Formula & Space group & Case & Functional & Remark & Result & lab value \\
\hline
rhombohedral KYS2 & R3m & - & BLYP & - & cell volume per atom 27.6 Å^3/atom & KYS2 (R-3m): volume 25.54 Å³/atom (293 K, diffraction) \\
orthorhombic In3P2As & Imm2 & - & PET-MAD-S 1.6 (machine-learned potential) & - & formation energy from the elements -0.38 eV/atom & - \\
MgBe2Te3 & Cc & - & DFT-PBEsol & without LO-TO splitting & maximum zone-center phonon frequency (no LO-TO splitting) 468 1/cm & - \\
orthorhombic CsRbAuBi & Ama2 & on the lattice of CsKAuBi & GW (G₀W₀@r2SCAN) & - & calculated E_g^dir 1.751 eV & - \\
MgZn5Se6 & Cm & - & DFT-PBEsol & - & bulk modulus B 61 GPa & - \\
KAg2AsCl6 & R-3 & - & DFT-PBEsol & doubtful & reciprocal of the direction-averaged inverse hole effective mass 2.587 m_0 & - \\
monoclinic Al2TeS4 & C2/m & - & r2SCAN+D3(BJ) & - & reciprocal of the direction-averaged inverse hole effective mass 0.932 m_0 & - \\
rhombohedral Mg3ZnSe4 & R-3m & - & DFT-PBEsol & - & cell volume per atom 19.8 Å^3/atom & - \\
YLu2TaO7 & Cmcm & - & GAM & - & reciprocal of the direction-averaged inverse hole effective mass 1.645 m_0 & - \\
hexagonal TiSiC2 & P6_3mc & -1.5% biaxial strain in the (10-10) plane & DFT-PBEsol & - & cell volume per atom 11.3 Å^3/atom & - \\
hexagonal Hf4GaC2Se & P-6m2 & - & DFT-r2SCAN & - & basal-plane resistivity due to electron-phonon scattering at 300 K 15.49 micro-ohm cm; ρ_c (phonon-limited, 300 K) 34.79 micro-ohm cm; λ_e-ph 0.190; electron mean free path λ (300 K) 15.38 nm & - \\
Rb2PtP2 & Cmcm & - & DFT-PBEsol & - & calculated bandgap 0.64 eV & - \\
rhombohedral CsNaLiP & R3m & - & DFT-HSE06 & - & formation energy from the elements -0.40 eV/atom & - \\
cubic Ba2CdH6 & Fm-3m & - & r2SCAN+D3(BJ) & without LO-TO splitting & maximum zone-center phonon frequency (no LO-TO splitting) 1245 1/cm & - \\
RbCl2 & I4/mmm & - & WC & without LO-TO splitting & maximum zone-center phonon frequency (no LO-TO splitting) 361 1/cm & - \\
tetragonal Ti2TaZrN4 & I4/mmm & on the lattice of Ti2TaNbN4 & DFT-r2SCAN & - & bulk resistivity at room temperature 26.1 micro-ohm cm & - \\
Y2OsAgC & P4/mmm & - & MACE-MPA-0 (machine-learned potential) & - & formation energy from the elements -0.41 eV/atom & - \\
orthorhombic nickel monosilicide & Pmmn & - & DFT-r2SCAN & - & lattice parameter a 2.991 angstrom; b-axis length 3.251 angstrom; cell parameter along the c axis 4.663 angstrom; density 6.357 g/cm^3; mean nearest-neighbour distance 2.329 angstrom; minimum first-shell distance around Ni 2.329 angstrom & a = 3.021 Å (synchrotron powder XRD, on the paper's own axes); NiSi (B31 (MnP type), Pnma): density 5.86 g/cm³ \\
SrMgZn2 & R-3m & - & DFT-PBEsol & - & lowest optical phonon frequency at Γ (imaginary shown as negative) 79.34 1/cm; basal-plane resistivity due to electron-phonon scattering at 300 K 15.98 micro-ohm cm; ρ_c (phonon-limited, 300 K) 35.75 micro-ohm cm; λ_e-ph 0.475; electron mean free path λ (300 K) 6.808 nm & - \\
FeGa2Al6 & P-62m & - & HISS & without LO-TO splitting & maximum zone-center phonon frequency (no LO-TO splitting) 323 1/cm & - \\
Ca2SnO4 & Pbam & at 12 GPa & r2SCAN+D3(BJ)-ATM & - & static ε_r 9.7 & - \\
orthorhombic CsInBr3 & Imm2 & - & r2SCAN+rVV10 & - & calculated bandgap 3.08 eV & - \\
Cs3RbAu2P2 & Pm & - & DFT-HSE06 & - & density 5.593 g/cm^3; mean nearest-neighbour distance 3.009 angstrom; lattice parameter a 6.544 angstrom; b-axis length 6.724 angstrom; cell parameter along the c axis 6.729 angstrom; conventional unit-cell parameter β 109.5 degrees & - \\
BeZnS2 & I-42d & - & DFT-r2SCAN & - & lattice parameter a 5.152 angstrom; cell parameter along the c axis 10.13 angstrom; density 3.421 g/cm^3; mean nearest-neighbour distance 2.173 angstrom; shortest interatomic distance involving Zn 2.324 angstrom & - \\